Within WC, tetragonal Ba2 O6 Ti1 Zr1 in #123 (+2% uniaxial deformation along [110]) is found to have a calculated direct gap Eg,dir of 1.989 eV.
orthorhombic Nb1 Si6 Ta2 in #21 (+2.25% shear deformation between [100] and [001]) was studied in WC, where its calculated VBM–CBM gap equals 0.00 eV.
Within DFT (PBE), monoclinic As1 Cl1 O4 Y4 in #12 is found to have a V/N of 18.3 Å^3/atom.
Experiment gives In2O3 (R-3c) a volume of 12.61 Å³/atom (diffraction). Within DFT (PBEsol), In2O3 in C2/m is found to have a V/N of 13.2 Å^3/atom.